Computed values

DFT (r2SCAN) run on orthorhombic Ca₂Au₄Zn₃ (Cmcm) finished: E_f = -0.5 eV/atom
the Bethe-Salpeter equation (on r2SCAN's bands, from HSE06's gap) run on orthorhombic BiV₃O₉ (C222₁), gap: HSE06 finished: first bright exciton energy (based on the HSE06 gap) = 3.12 eV
DFT (r2SCAN) run on tetragonal LiCa₂FeN₂ (P4₂/mnm), (103)-oriented surface (remark: perhaps lowered by a distortion) finished: E_surf = 1.2 J m⁻²
DFT (r2SCAN) run on trigonal PrOs₂P₂ (P3₂21) finished: cell volume per atom = 18 A^3/atom
the RPA on formation and cohesion (on r2SCAN's orbitals) run on orthorhombic NiIrO₄ (Cmmm) finished: formation energy from exact exchange plus RPA correlation (EXX+RPA) = -0.79 eV/atom, RPA cohesive energy = 4.34 eV/atom
DFT (r2SCAN) run on tetragonal ScPd₅Sb (P4/mmm) finished: minimum swap energy ΔE_swap over pairs of unlike atoms = 2.00 eV
r2SCAN+U run on Fe3BO6 (Pnma), neutral Fe vacancy finished: total magnetic moment change ΔM upon vacancy formation = 4 Bohr magnetons
hybrid DFT (HSE06) run on monoclinic Ba₂LaBiO₆ (C2/m) finished: E_f = -2.4 eV/atom
DFT (r2SCAN) run on orthorhombic NbMo₃B₄ (Amm2) finished: magnetic moment per atom = 0.0 μB/atom
DFT (r2SCAN) run on hexagonal ThRhAl (P-62m), (10-10)-oriented surface finished: E_surf = 1.5 J m⁻²
r2SCAN+rVV10 run on K3Er4Cu5Te10 (Pmn21) finished: cell volume per atom = 28 A^3/atom
hybrid DFT (HSE06) run on AgZnInTe3 (Cm) finished: calculated direct gap Eg^dir = 1.01 eV, calculated Eg^SOC = 0.85 eV
DFT (r2SCAN) run on triclinic Ag₁₆TiGe₇O₂₄ (P1), (1-11)-oriented surface finished: E_surf = 0.7 J m⁻²
r2SCAN+rVV10 run on orthorhombic RbBiZnTe₃ (Cmcm) finished: density = 5.92 g/cc, signed distance to the hull of all other phases (positive above) = 7 meV atom⁻¹, atomization energy per atom = 2.73 eV/atom
hybrid DFT (HSE06) run on kesterite Cu₂MgSnS₄ finished: calculated direct gap Eg^dir = 1.51 eV, calculated Eg^SOC = 1.51 eV [expt.: Cu2MgSnS4 (I-4): band gap = 1.55 eV (film, optical absorption)]
DFT (r2SCAN) run on tetragonal LaTa₂Ge₂ (I4/mmm) finished: cell volume per atom = 21 A^3/atom